Computed values

r²SCAN+rVV10+SOC run on trigonal AlAsPSc (space group P3m1, #156) finished: calculated direct gap E_g,dir = 1.914 eV
DFT-r2SCAN run on GaB2As2Sb (space group Imm2) finished: atomic volume = 17.9 Å3/atom
vdW-DF-cx run on K2AgI2Br (space group Immm) finished: calculated energy band gap = 2.18 eV
DFT-r2SCAN run on triclinic BiBr₅IInK₂ (space group P1, #1) finished: reciprocal of the direction-averaged inverse hole effective mass = 0.336 m0, ω_max(Γ) of the simulation cell = 145.3 cm-1, ΔH_mix relative to K₂InBiBr₆ (R3) and K₂InBiI₆ (R3) = 0.561 meV per atom
DFT-r2SCAN run on tetragonal Al₂PoS₄ (space group I4/m, #87) finished: cell length a = 7.573 angstrom, c lattice constant = 6.065 angstrom, calculated density = 3.735 g/cm³, average nearest-neighbor distance = 2.343 angstrom, Al–neighbour distance averaged over the 4 closest atoms = 2.272 angstrom
rVV10 run on monoclinic Se₈Sn₃Ti (space group P2/m, #10), +3.6% strain applied along the [100] axis (remark: without LO-TO splitting) finished: top zone-centre optical mode = 238 cm-1
DFT-r2SCAN run on orthorhombic FeLaO₃ (space group Imma, #74) (remark: doubtful) finished: atomic volume = 12.2 Å3/atom [measured: FeLaO3 (Pnma): volume 12.14 Å³/atom (275 K, diffraction)]
AM05 run on rhombohedral Hf₂MnTi₃ (space group R3̄m, #166) finished: density of electronic states g(E) within roughly 0.2 eV on either side of the Fermi level = 1.330 states/eV per atom
OFR2 run on tetragonal Ni₂PdPtSi₂ (space group P4mm, #99), +0.8% strain applied along the [001] axis finished: density of electronic states g(E) within roughly 0.2 eV on either side of the Fermi level = 0.161 states/eV per atom, E_strain = 0.597 meV per atom, uniaxial normal stress (compression negative) = 2.066 GPa
DFT (LDA) run on monoclinic N₂OTiZr (space group C2/m, #12) (remark: doubtful: it includes the strain energy of another functional's geometry) finished: ΔE_f = -2.38 eV/atom
rVV10 run on trigonal Bi₂Se₃ (space group P3̄m1, #164) finished: minimum optical phonon frequency ω_min at the Γ point (imaginary modes negative) = 39.36 cm-1
DFT-r2SCAN run on rhombohedral AsSbSnZn (space group R3m, #160) finished: atomic volume = 28.3 Å3/atom
DFT-HSE06 run on Al6PAs5 (space group C222), +1.5% biaxial strain in the (001) plane, other dimensions held finished: calculated direct gap E_g,dir = 2.073 eV
DFT-HSE06 run on orthorhombic AlPd₂Pt (space group Fmmm, #69) finished: atomic volume = 14.6 Å3/atom
DFT-HSE06 run on orthorhombic Al₂GaLaZn (space group Imm2, #44) finished: density of electronic states g(E) within roughly 0.2 eV on either side of the Fermi level = 0.203 states/eV per atom
HISS run on orthorhombic AlLaSe₂ (space group Pmn2₁, #31) finished: bulk modulus B = 53 GPa
DFT-r2SCAN run on Ga4N3As (space group P3m1), -1.5% biaxial strain in the (10-10) plane finished: atomic volume = 13.5 Å3/atom
DFT-PBEsol run on Cu5Al (space group Cmmm) (remark: without LO-TO splitting) finished: top zone-centre optical mode = 302 cm-1
DFT-r2SCAN run on tetragonal AlGaPt₅ (space group P4/mmm, #123) finished: ΔE_f = -0.58 eV/atom
PET-MAD-S 1.6 (machine-learned potential) run on tetragonal Cu₄Si (space group I4/m, #87), +0.75% strain applied along the [001] axis (remark: without LO-TO splitting) finished: top zone-centre optical mode = 276 cm-1
HISS+SOC run on trigonal ordered La₃CuSi₀.₅Ge₀.₅Se₇ (space group P3, #143) finished: calculated energy band gap = 2.47 eV
MACE-MPA-0 (machine-learned potential) run on TaNb2P3 (space group I41md) finished: atomic volume = 15.5 Å3/atom
DFT-r2SCAN run on rhombohedral BaO₃Zr (space group R3̄, #148) finished: atomic volume = 16.4 Å3/atom [measured: BaO3Zr (Pm-3m): volume 14.73 Å³/atom (diffraction)]
DFT-r2SCAN run on GeSiS2Se2 (space group C2) finished: ΔE_f = -0.50 eV/atom